DFT results

crystal, symmetry, case, theory, remark, result, observed
trigonal AlMoNb(11-20) surface, "P3m1, No. 156", 6.8 Å film, r2SCAN+SOC, doubtful: it includes the strain energy of another functional's geometry, surface energy σ 2.31 J m⁻², -
monoclinic MnP4Rh(110) surface, "P2/m, No. 10", 4.8 Å film, r2SCAN, doubtful, "near-Fermi-level density of states (DOS, window half-width ≈ 0.2 eV) 0.252 states/eV per atom", -
monoclinic Ge2Si9Sn, "Cm, No. 8", -, WC, -, directional harmonic mean hole mass ⟨1/m_h*⟩⁻¹ 0.174 m_0, -
hexagonal MgO3Zn2, "P63mc, No. 186", -, HSE06@PBE, -, calculated widest DOS gap near the Fermi level E_F 3.063 eV; calculated HOMO-LUMO energy gap ΔE_HL 3.063 eV, "MgO3Zn2 (alloy, P63mc): band gap = 3.99 eV (film, optical transmission)"
tetragonal NbO10P2Ta, "P4mm, No. 99", "neutral O monovacancy (VO) (site 3 of 4), 28-atom cell", r2SCAN, -, cell spin magnetic moment 2 μB; maximum spin magnetic moment on a single atom 0.365 μB, -
monoclinic AlAs2Ga3P2, "Cm, No. 8", -, GFN1-xTB (tight binding), -, average volume per atom 22.7 Å3/atom, -
β-brass (CuZn), -, "(110) facet, 12.4 Å film", PBE, -, work function φ 4.48 eV, -
monoclinic HfSSe, "Cm, No. 8", "2D sheet, 1 layer", r2SCAN+D3(BJ), -, valence band maximum below the vacuum level 6.11 eV, -
WMo2Se6, Cm, "As substituting for Se (site 4 of 6), 1 in 18", PBE+D3(BJ), -, a 12.57 Å; unit-cell edge length b 3.295 Å; c lattice constant 9.817 Å; mean dopant–neighbour distance over the 3 closest atoms 2.547 Å; relative change in volume per atom -1.251 %, -
rhombohedral PbSSnTe(11-20) surface, "R3m, No. 160", 4.4 Å film, PBE0@PBE, -, calculated E_g (direct) 2.575 eV, -
MgZn3O4, Cm, "(010) surface, 4.9 Å film", r2SCAN, doubtful: it includes the strain energy of another functional's geometry, surface energy σ 1.31 J m⁻², -
orthorhombic Cd2Te3Zn(010) surface, "Imm2, No. 44", 20.2 Å film, optB88-vdW, -, electron affinity χ 4.00 eV, -
triclinic MnS2 (manganese disulfide), "P-1, No. 2", "2D sheet, 1 layer", r2SCAN+D3(BJ), -, avg. NN distance r_NN 2.205 Å; thickness between the outermost atoms 3.199 Å; a 6.045 Å; unit-cell edge length b 6.150 Å, -
tetragonal F4GaRb(100) surface, "I-4m2, No. 119", 7.4 Å film, HSE06@PBE, -, calculated band gap E_g 7.45 eV, -
SiO2, -, "(001) film, about 9 Å thick", PBE0@PBE, -, calculated E_g (direct) 6.364 eV, -
TiMoN, I41md, "(110) surface, 7.4 Å film", PBE, doubtful: it includes the strain energy of another functional's geometry, surface energy σ 2.83 J m⁻², -
hexagonal AgBi4CoHf12, "P-62m, No. 189", -, MACE-MPA-0 (machine-learned potential), -, shear modulus (VRH average) 46.47 GPa; Young's modulus (Voigt–Reuss–Hill average) 122.5 GPa; elastic stiffness c11 174.6 GPa; elastic stiffness c12 96.38 GPa; elastic stiffness c13 86.92 GPa; elastic stiffness c33 132.0 GPa, -
Pt3PdSi2, C222, "neutral Pt vacancy (site 2 of 3), 24-atom cell, from the pure elements", PBE, -, defect formation energy 1.73 eV, -
trigonal Mo2S2SeTe, "P3m1, No. 156", -, rSCAN, -, calculated widest DOS gap near the Fermi level E_F 0.406 eV; calculated HOMO-LUMO energy gap ΔE_HL 0.406 eV, -
rhombohedral Ge2SiTe2Zn, "R3m, No. 160", "neutral Ge monovacancy (VGe) (next to 3 Ge and 1 Zn), 24-atom cell", PBE+D3(BJ), -, average nearest-neighbor outward relaxation at the defect site -0.303 Å; greatest distance moved by any host atom 0.496 Å, -
orthorhombic ordered W0.6Mo0.4(010) surface, "Fmmm, No. 69", 8.9 Å film, EAM (force field), -, surface energy σ 2.41 J m⁻², -
GaP (gallium(III) phosphide), -, "(110) facet, 9.6 Å film", PBEsol, -, electron affinity χ 4.46 eV, "electron affinity = 3.45 eV (single crystal, (110) face, cleaved surface, approximate preliminary value, photoemission)"
monoclinic ordered SnS0.5Se1.5, "Pc, No. 7", -, TPSS, -, directional harmonic mean hole mass ⟨1/m_h*⟩⁻¹ 1.355 m_0, -
monoclinic AlIn2N4Sc, "C2/m, No. 12", "neutral interstitial N (N_i), 32-atom cell, from the pure elements", r2SCAN, doubtful: it includes the strain energy of another functional's geometry, defect formation energy 2.63 eV, -